At the GFN1-xTB (tight binding) level, Ga2Al2As3Bi [Pm, No. 6] (uniaxially strained by +0.5% along [100]) shows a volume of 26 Å³/atom. According to DFT (PBE), AuPd9In2 [Cmmm, No. 65] (pressure: 6 GPa) has a volume of 16 Å³/atom. According to DFT (PBE), BaSrRu2O6 [Imm2] has a lattice constant a of 5.646 Å, a lattice constant b of 7.979 Å, a lattice constant c of 5.691 Å, a density of 6.776 g/cm³ and a mean distance to the nearest neighbour of 2.126 Å. According to DFT (r2SCAN), Ir3Rh [C2/m] has a density of states within about 0.2 eV of the Fermi level of 0.922 states/eV per atom. According to GLLB-SC, CsCl-type cesium auride (pressure: 6 GPa) has a calculated band gap of 2.2 eV. When CsAu (Pm-3m) at ambient pressure is measured, the optical gap is 2.6 eV (optical absorption). According to rev-vdW-DF2, hexagonal graphite (carbon) (ε_biax = +1% in the (0001) plane, all other strains zero) has a lowest optical phonon at the zone centre (negative if imaginary) of 45.76 cm⁻¹. At the HSEsol level, a sheet of SnGeSSe (remark: doubtful) shows an electron affinity of 3.7 eV. At the MACE-MPA-0 (machine-learned potential) level, CrB-type ThPt shows a formation energy of -1.2 eV/atom.